- AlB2-type NbB2 [P6/mmm]: mBEEF calculated electronic band gap 0.00 eV [measured: band gap = 0 eV (AlB2 type, a metal, no gap)]
- Ba₃La₄O₉ [R3]: HSE06 calculated minimum direct band gap 4.376 eV
- Lu2O2S [P-3m1]: GGA-PBEsol (remark: without LO-TO splitting) highest optical phonon frequency at Γ 479 cm⁻¹
- Li8SF6 [R-3]: B3LYP+SOC calculated electronic band gap 6.44 eV
- HfSnO₄ [C2/m]: HISS calculated electronic band gap 5.57 eV
- dicalcium cuprate [Immm], under biaxial strain of +2% in the (100) plane: HSE06 volume per atom 12.9 Å^3/atom [measured: unstrained Ca2CuO3 (Immm): volume = 12.56 Å³/atom (diffraction)]
- CrWCl₂F₄ [C2/m]: HSE06 (remark: doubtful: it includes the strain energy of another functional's geometry) energy of mixing ΔE_mix (reference states: CrWF₆ and CrWCl₆, both in space group R3̄) -13.03 meV per atom
- Pb2BO3Br [P321]: DSH calculated electronic band gap 5.28 eV [measured: band gap = 3.33 eV (UV absorption edge)]
- TiV₂Mo [Fm3̄m]: r²SCAN volume per atom 14.7 Å^3/atom
- CO2 [R-3c], at 1 GPa: r²SCAN+D3(BJ) (remark: doubtful) volume per atom 12.8 Å^3/atom [measured: CO2 (Pa-3) at ambient pressure: volume = 14.82 Å³/atom (150 K, diffraction)]
- La₃GeTe₂ [P3̄m1]: r²SCAN volume per atom 33.4 Å^3/atom
- ZnGa₃Y₄ [Imm2]: HSE06 (remark: doubtful: it includes the strain energy of another functional's geometry) formation energy from the elements -0.31 eV atom⁻¹